First-principles data

With PBEsol, we obtain for a neutral Ba vacancy in BaPbNb2O6 in P4/mmm (40-atom cell) a density of states within about 0.4 eV of the Fermi level of 0.245 states/eV per atom.
With PBEsol, we obtain for a neutral vacancy on the Sb sublattice in Na3SbO3 in I-43m, #217 (28-atom simulation cell) a mean outward shift of the defect site's first shell of neighbours of 0.263 Å and a largest shift of a host atom of 0.264 Å.
With r²SCAN, we obtain for β-Ge3N4 in P6_3/m, #176 a computed band gap of 2.7 eV.
Calculations on Li2PdGa(110) surface in F-43m, #216 (12.8 Å thick layer) with PBE yield a density of states within about 0.2 eV of the Fermi level of 0.442 states/eV per atom.
Calculations on In substituting for Zn in ZnS in P3m1 (1 in 18) with PBE yield a lattice constant a of 3.878 Å, a lattice constant c of 6.370 Å, a mean distance from the doped site to its 4 nearest neighbours of 2.624 Å and a change in volume per atom of 2.682 %.
Calculations on Si5C(100) surface in I-4m2, #119 (hydrogen-terminated film, 5.4 Å thick) with PBEsol yield an ionization potential of 4.1 eV.
Calculations on Mo on the W site in WSeTe in P6_3mc, #186 (-1.5% (0001) epitaxial strain, dopant fraction 1/8) with PBE+D3(BJ) yield a computed widest gap near the Fermi level of 0.722 eV and a computed gap between filled and empty levels of 0.722 eV.
With PBEsol, we obtain for Cl on the Te site in a sheet of CuTe (dopant: Cl, 6.25%) a density of states within about 0.4 eV of the Fermi level of 0.321 states/eV per atom.
With PBEsol, we obtain for the (001) surface of CaAg in Cmcm (9.1 Å film) a work function of 3.2 eV.
Calculations on BeGeAs2(11-20) surface in R3m, #160 (3.8 Å thick layer) with PBE+D3(BJ) yield an ionization potential of 5.3 eV.
Calculations on a 2D sheet of Sb2Se3 in Pnma, #62 (2L) with PBE+D3(BJ) yield a computed smallest direct gap of 0.885 eV. As measured, bulk Sb2Se3 (Pnma) has a smallest direct gap of 1.22 eV.
With PBEsol, we obtain for Ga on the Si site in tetragonal WSi2 (dopant: Ga, 10%) (remark: doubtful) a density of states within about 0.4 eV of the Fermi level of 0.214 states/eV per atom.
Calculations on ordered Sn1.5GeSi0.5N4 in Pm, #6 with PBE yield a lattice constant a of 8.402 Å, a lattice constant b of 3.242 Å and a lattice constant c of 8.437 Å.
With r²SCAN, we obtain for Cu3AgSO in R3m, #160 a formation energy of -0.3 eV per atom.
With LDA, we obtain for ordered PbSe0.5Te0.5(11-20) surface in R-3m, #166 (4.5 Å thick layer) a computed smallest direct gap of 1.362 eV. Experimentally, bulk PbSe0.5Te0.5 (alloy, Fm-3m) has a band gap of 0.3 eV (300 K, optical gap).
Calculations on rock-salt LaTe in Fm-3m with PET-OMat-S (machine-learned potential) yield a volume of 34 Å³ per atom. In the lab, LaTe (Fm-3m) shows a volume of 33.22 Å³/atom (diffraction).